compound & space group & case & method & calculated Eg^dir [eV] & measured \\
\hline
Ge1 In2 Sb2 Te7 & P3m1, No. 156 & same cell size and shape as GeBi₂Sb₂Te₇ & HSE & 0.865 & - \\
alpha-LiFeO2-type lithium indium oxide & - & biaxially strained by -2.4% in the (001) plane & HSE06@PBE & 4.131 & - \\
magnesium metagermanate ilmenite & - & 1.5 GPa & PBE0@PBE & 6.655 & MgGeO3 (Pbca) at ambient pressure: optical gap = 5.68 eV (polycrystal, 295 K, diffuse reflectance) \\
tetragonal BaTiO3 & P4mm & - & rSCAN & 2.816 & smallest direct gap = 3.13 eV (tetragonal, single crystal, 298 K, from k^2 extrapolation, optical absorption edge) \\
As1 Bi1 F12 Li2 & P1̄, No. 2 & - & HSE06@PBE & 4.918 & - \\
La2 Nb1 O8 Ta1 & C2, No. 5 & biaxially strained by -2.25% in the (100) plane & HSE06@PBE & 5.859 & - \\
Ge2 S1 Se3 Sn2 & Pm, No. 6 & +5.4% shear deformation between [010] and [001] & GW (G0W0@PBE) & 1.181 & - \\
CaF2 & Fm-3m & +1% biaxial strain in the (001) plane & LDA & 6.838 & unstrained CaF2 (Fm-3m): smallest direct gap = 12.1 eV (far-UV reflectance) \\
gamma-indium monoselenide & - & - & HSE06@PBE & 0.850 & smallest direct gap = 1.35 eV (rhombohedral) \\
Ca1 O6 Sr1 Zr2 & P4/mmm, No. 123 & - & HSE & 5.299 & - \\
F2 Fe1 O2 Sb1 & C2/c, No. 15 & - & LDA & 0.717 & - \\
rosiaite-type calcium metaantimonate & - & biaxially strained by +0.8% in the (101̄0) plane & HSEsol & 4.714 & - \\